Computed values

When Fe4CoGa5 in P4/mmm (-2% biaxial strain in the (001) plane) is calculated with DFT-PBEsol, the mean atomic volume is 11.4 Å³/atom. We ran DFT-r2SCAN on Cu5SnSi in P4/mmm, #123 and found that its mean atomic volume is 13.9 Å³/atom. We ran PET-MAD-S 1.6 (machine-learned potential) on Mg2CuGaSe4 in Ama2 and found that its mean atomic volume is 24.1 Å³/atom. We ran DFT (LDA) on KGaTe2 in I-42d and found that its mean atomic volume is 33.2 Å³/atom. We ran SevenNet-0 (machine-learned potential) on LiMg2La in Fm-3m and found that its mean atomic volume is 26.9 Å³/atom. We ran MACE-MPA-0 (machine-learned potential) on Na2IrF6 (disodium hexafluoroiridate) in P-31m, #162 (+1% biaxial strain in the (0001) plane) and found that its mean atomic volume is 14.4 Å³/atom. We ran DFT-PBEsol on In2Ga2BAs5 in R3m, #160 and found that its mean atomic volume is 23.0 Å³/atom. When PdTe2Br6 in P-1, #2 (at 6 GPa) is calculated with rVV10, the mean atomic volume is 27.2 Å³/atom. We ran SevenNet-l3i5 (machine-learned potential) on Ba2VO3H in Immm and found that its mean atomic volume is 16.0 Å³/atom. We ran DFT-r2SCAN on HgGeTe in Pmn21, #31 and found that its mean atomic volume is 31.2 Å³/atom. We ran DFT-PBEsol on Cs2HAuI6 in I4/mmm, #139 and found that its mean atomic volume is 38.7 Å³/atom. We ran DFT-r2SCAN on ordered Mg0.75Zn0.25S0.25Te0.75 in R3m, #160 and found that its mean atomic volume is 29.5 Å³/atom. When HfSiC2 in P-4m2, #115 is calculated with vdW-DF2, the mean atomic volume is 13.9 Å³/atom. When ordered InAs0.2Sb0.8 in I-4, #82 is calculated with LAK, the mean atomic volume is 36.0 Å³/atom. When ZnS (zinc monosulfide) in P63mc, #186 (-1.2% uniaxial strain along [11-20]) is calculated with Stillinger-Weber (force field), the mean atomic volume is 19.7 Å³/atom. In the lab, unstrained ZnS (16-layer polytype, P63mc) shows a volume of 19.78 Å³/atom (diffraction). When HfMnPtRh in F-43m, #216 is calculated with PET-OMat-S (machine-learned potential), the mean atomic volume is 16.3 Å³/atom.